With optPBE-vdW, we obtain for V(Sn)⁰ (next to 1 Ge and 3 Sn) in Sn₃Ge₂Si₂ (space group P1, #1) (relative to the pure elements, supercell of 28 atoms) (remark: doubtful: it includes the strain energy of another functional's geometry) a formation energy of 0.35 eV.
Calculations on In(V) in MgVO₃ (space group Cmcm, #63) (1 in every 6 substituted) with r²SCAN yield a net spin moment of the cell of 4 μB and a largest spin moment on one atom of 0.758 μB.
Calculations on Se(O) (site 3 of 3) in disodium tellurite (space group P2₁/c, #14) (1 in every 24 substituted) with r²SCAN+rVV10 yield a substitution energy of 3.14 eV.
With r²SCAN, we obtain for S(Ti)⁰ in a sheet of titanium trisulphide (32-atom host supercell) (remark: doubtful) an electron affinity of 5.09 eV.
With HSE06, we obtain for a (010)-oriented surface of BaPdO₃ (space group C2/m, #12) (film 11.3 angstroms in thickness) an electron affinity of 3.19 eV.
Calculations on a (110)-oriented surface of SrAg₃Ga₂ (space group C2/m, #12) (film 12.4 angstroms in thickness) with HSE06 (remark: doubtful: it includes the strain energy of another functional's geometry) yield a surface energy of 0.83 J/m².
Calculations on TaAg₆Pt₂ (space group Immm, #71) with PET-OMAD-S (machine-learned potential) yield a volume of 16.3 Å³ per atom.
Experimentally, Cu3Nb2O8 (P-1) has a = 5.186, b = 5.487, c = 6.018 Å (triclinic, 300 K, neutron powder diffraction, on the paper's own axes). With r²SCAN, we obtain for Cu₃Nb₂O₈ (space group P1̄, #2) (remark: not the ground state) a lattice constant a of 5.184 Å and a lattice constant b of 5.468 Å.